Calculated properties

According to PBEsol, NbCuAl (Imma) has a density of states within about 0.2 eV of the Fermi level of 0.515 states/eV per atom.

At the PBEsol level, orthorhombic MgScPt₄Ga₂ (Amm2) shows a density of states within about 0.2 eV of the Fermi level of 0.319 states/eV per atom.

According to SCAN, FeAlSn (I4mm) (on the lattice of FeAlGe) has a density of states within about 0.2 eV of the Fermi level of 0.147 states/eV per atom, a spin polarisation near the Fermi level of 99.50 % and a largest spin moment on one atom of 1.155 μB.

According to PBEsol, orthorhombic Cs₂Li₂RhO₄ (Immm) (+3% biaxial strain in the (001) plane) has a density of states within about 0.2 eV of the Fermi level of 0.378 states/eV per atom, a spin polarisation near the Fermi level of -90.09 %, a largest spin moment on one atom of 0.538 μB and a mean in-plane stress, positive in tension of 3.889 GPa.

At the HSE06 level, orthorhombic Ni₄InSn₂Sb (Pmm2) (on the lattice of Au4InSn2Sb) (remark: doubtful: a control may not isolate what it is meant to, or may not be quite as described) shows a density of states within about 0.2 eV of the Fermi level of 0.519 states/eV per atom.

At the HSE06 level, tetragonal SrMoFeP₂ (I4̄m2) shows a density of states within about 0.2 eV of the Fermi level of 0.210 states/eV per atom, a spin polarisation near the Fermi level of -9.14 %, a shear modulus (Hill average) of 38.45 GPa, a Young's modulus (Hill average) of 100.3 GPa, an elastic constant C11 of 157.1 GPa and an elastic constant C12 of 74.46 GPa.

According to r2SCAN, trigonal IrAg₂CuAl₄ (P3m1) (+0.5% biaxial strain in the (0001) plane) has a density of states within about 0.2 eV of the Fermi level of 0.219 states/eV per atom, an energy relative to the unstrained cell of 0.494 meV/atom and a mean in-plane stress, positive in tension of 1.157 GPa.

At the vdW-DF-cx level, tetragonal MnCo₂Al₃ (P4/mmm) shows a density of states within about 0.2 eV of the Fermi level of 0.494 states/eV per atom, a spin polarisation near the Fermi level of -18.95 % and a largest spin moment on one atom of 1.872 μB.

According to HSE06, orthorhombic Zn₂SeTe (Pmmn) has a density of states within about 0.2 eV of the Fermi level of 0.133 states/eV per atom.

According to HSE06, orthorhombic TiMo₂TaSi₄ (Pmm2) (-1.2% biaxial strain in the (100) plane) (remark: doubtful) has a density of states within about 0.2 eV of the Fermi level of 0.268 states/eV per atom.

At the r²SCAN+rVV10 level, trigonal Sc₂Te (P3̄m1) shows a density of states within about 0.2 eV of the Fermi level of 1.021 states/eV per atom.

At the mBEEF level, tetragonal Ba₂Au₄InSi₃ (P4̄m2) shows a density of states within about 0.2 eV of the Fermi level of 0.425 states/eV per atom.

At the rev-vdW-DF2 level, trigonal BaIrSiO₆ (P312) (+2.25% shear strain between [0001] and [11-20]) shows a density of states within about 0.2 eV of the Fermi level of 0.649 states/eV per atom, a spin polarisation near the Fermi level of 27.47 % and a largest spin moment on one atom of 0.793 μB.

At the r²SCAN+SOC level, orthorhombic Sc₂GaSb (Cmcm) shows a density of states within about 0.2 eV of the Fermi level of 0.425 states/eV per atom.

According to r2SCAN, orthorhombic CoPd₃ (Pmmn) has a density of states within about 0.2 eV of the Fermi level of 0.897 states/eV per atom, a spin polarisation near the Fermi level of -64.23 % and a largest spin moment on one atom of 2.337 μB. Measurements on CoPd3 (alloy, Fm-3m) find an ordered moment of 2 μB (for Co, neutron diffuse scattering).

At the r2SCAN level, Zr5Zn2C3 (R-3m) shows a density of states within about 0.2 eV of the Fermi level of 0.517 states/eV per atom, a shear modulus (Hill average) of 65.76 GPa, a Young's modulus (Hill average) of 168.1 GPa, an elastic constant C11 of 276.4 GPa, an elastic constant C12 of 89.33 GPa and an elastic constant C13 of 58.75 GPa.

According to LDA (VWN), trigonal Pd₂AuAgSn₄ (P3̄m1) has a density of states within about 0.2 eV of the Fermi level of 0.381 states/eV per atom.

According to WC, rhombohedral indium (R3̄m) has a density of states within about 0.2 eV of the Fermi level of 0.480 states/eV per atom and a mean Fermi velocity of 11.83 10⁵ m/s.

At the PBEsol level, tetragonal Ir₂PdSi₂ (P4/mbm) (on the lattice of Co2PdSi2) shows a density of states within about 0.2 eV of the Fermi level of 0.273 states/eV per atom.

At the PBEsol+SOC level, monoclinic ZrTiSe₄ (P2/m) shows a density of states within about 0.2 eV of the Fermi level of 0.221 states/eV per atom.

According to r²SCAN+D4, trigonal HgSb₂ (P3̄m1) has a density of states within about 0.2 eV of the Fermi level of 0.310 states/eV per atom and a mean Fermi velocity of 8.288 10⁵ m/s.

According to AM05, A15 V₃Rh (remark: doubtful) has a density of states within about 0.2 eV of the Fermi level of 0.810 states/eV per atom.

At the SCAN level, tetragonal TaSiP (P4/nmm) shows a density of states within about 0.2 eV of the Fermi level of 0.226 states/eV per atom.

According to LDA, trigonal AsS₂ (P3̄m1) has a density of states within about 0.2 eV of the Fermi level of 0.421 states/eV per atom, a mean Fermi velocity of 5.292 10⁵ m/s and an energy relative to the C2/m structure of 60.77 meV/atom.